Simulation summary

At the CAM-B3LYP+SOC level, SrCaCr2O8 in I-4m2 shows a V/N of 15 Å^3/atom.

According to r2SCAN meta-GGA, rhombohedral InLaS₂ in R3̄m, #166 (at 1.5 GPa) has a V/N of 28 Å^3/atom.

According to r2SCAN meta-GGA, tetragonal Sc₂Ba₂P₂O in I4/mmm, #139 has a V/N of 28 Å^3/atom.

At the DFT (PBEsol) level, Ba2Au3Al4As in P-4m2 shows a V/N of 22 Å^3/atom.

At the PET-OMAD-S (machine-learned potential) level, rhombohedral Al₅GaInSb₇ in R3m, #160 shows a V/N of 30 Å^3/atom.

According to optB88-vdW, trigonal ZnScCsF₆ in P312, #149 has a V/N of 18 Å^3/atom.

At the r2SCAN meta-GGA level, tetragonal GaCuMg₄ in I422, #97 (at 4 GPa) shows a V/N of 18 Å^3/atom.

At the HSE06 hybrid DFT level, orthorhombic SnNb₂Ca₂Ge in Cmcm, #63 (+0.5% uniaxial strain along [010]) shows a V/N of 24 Å^3/atom.

According to r2SCAN meta-GGA, tetragonal strontium copper oxychloride in I4/mmm, #139 has a V/N of 18 Å^3/atom. In experiments on it, the volume is 17.63 Å³/atom (diffraction).

According to DFT (PBEsol), rock-salt PbTe in Fm-3m has a V/N of 33 Å^3/atom. As measured, it has a volume of 33.36 Å³/atom (120 K, diffraction).

According to SevenNet-l3i5 (machine-learned potential), tetragonal CuPtIr₂ in P4/mmm, #123 has a V/N of 14 Å^3/atom.

At the MACE-MPA-0 (machine-learned potential) level, rhombohedral Pt₆Ta₇ in R3̄m, #166 shows a V/N of 17 Å^3/atom.

At the Hartree-Fock level, tetragonal mercury tungstate in I4₁/a, #88 shows a V/N of 14 Å^3/atom. Experimentally, HgWO4 (C2/c) has a volume of 13.47 Å³/atom (295 K, diffraction).

At the DFT (PBEsol) level, Hf3PbC2 in P63/mmc shows a V/N of 16 Å^3/atom.

According to MACE-MPA-0 (machine-learned potential), Ti4TaAl5 in P4/mmm has a V/N of 16 Å^3/atom.

At the TM level, orthorhombic PtRhMo₂ in Cmmm, #65 shows a V/N of 15 Å^3/atom.